Formula & Symmetry & System & Theory & Remark & Formation energy [eV per atom] & expt. \\
\hline
Al6PSb2As3 & Pm & - & r2SCAN & - & -0.48 & - \\
2H-SnS2 & P-3m1, no. 164 & - & r2SCAN+rVV10 & - & -0.60 & formation enthalpy -154 kJ/mol (298 K) \\
MnP-type PtSi & - & - & vdW-DF-cx & doubtful: it includes the strain energy of another functional's geometry & -0.63 & formation enthalpy -120 kJ/mol (298.15 K) \\
SrNi2Ge2 & I4/mmm, no. 139 & - & LDA & doubtful: it includes the strain energy of another functional's geometry & -0.57 & - \\
ordered Hf0.8Zr0.2N & Immm, no. 71 & - & PBE & - & -1.72 & - \\
C14 HfCr2 & - & - & r2SCAN & - & 0.11 & - \\
TiPtSi & Pnma, no. 62 & - & PET-MAD-S 1.6+D3(BJ) (machine-learned potential) & - & -1.10 & - \\
1T-PtSe2 & P-3m1 & sheet, 1 layer & PBE+D3(BJ) & - & -0.22 & - \\
TlAlPAs & P3m1, no. 156 & - & optB86b-vdW & doubtful: it includes the strain energy of another functional's geometry & -0.10 & - \\
SnGe2O6 & C2, no. 5 & - & SevenNet-l3i5+D3(BJ) (machine-learned potential) & - & -1.57 & - \\
Ba3SrZr4O12 & Im-3m & - & r2SCAN & doubtful: it includes the strain energy of another functional's geometry & -3.59 & - \\
ZnGeCSe & R3m, no. 160 & - & PBE & - & 0.20 & - \\
PtNiGeSi & P2_1/m, no. 11 & - & PET-OMat-S (machine-learned potential) & - & -0.48 & - \\
BiSb3S6 & Cm & - & PET-OMAD-S+D3(BJ) (machine-learned potential) & doubtful: it relaxed to a cell whose proportions differ from the given one's by over 8% & -0.39 & - \\
ordered Ge0.5Si0.5O2 & Pmn2_1, no. 31 & - & SevenNet-l3i5+D3(BJ) (machine-learned potential) & - & -2.20 & - \\
TiSn2S6 & C2/m, no. 12 & - & PET-OMAD-S+D3(BJ) (machine-learned potential) & - & -0.83 & - \\
Cd5S2SeTe2 & R3m & - & PET-MAD-S 1.6 (machine-learned potential) & - & -0.68 & - \\
ordered In0.5Ga0.5Se & Cm, no. 8 & free-standing 2D crystal, 1L & LDA & doubtful: it includes the strain energy of another functional's geometry & -0.47 & - \\
VCoNiSi3 & R3m, no. 160 & - & MACE-MPA-0 (machine-learned potential) & - & -0.38 & - \\
ordered Mg0.5Zn0.5SnO2 & P4/mmm, no. 123 & - & MACE-MPA-0 (machine-learned potential) & - & -1.26 & - \\
CoPtSi2 & Pmc21 & - & PBEsol & - & -0.73 & - \\
NiAsP & Pca2_1, no. 29 & - & r2SCAN & - & -0.33 & - \\
Rb3TaO8 & I-42m, no. 121 & - & LDA & doubtful: it includes the strain energy of another functional's geometry & -1.72 & - \\
ordered W0.5Mo0.5Si2 & C2/m, no. 12 & - & PBEsol & doubtful: it includes the strain energy of another functional's geometry & -0.52 & - \\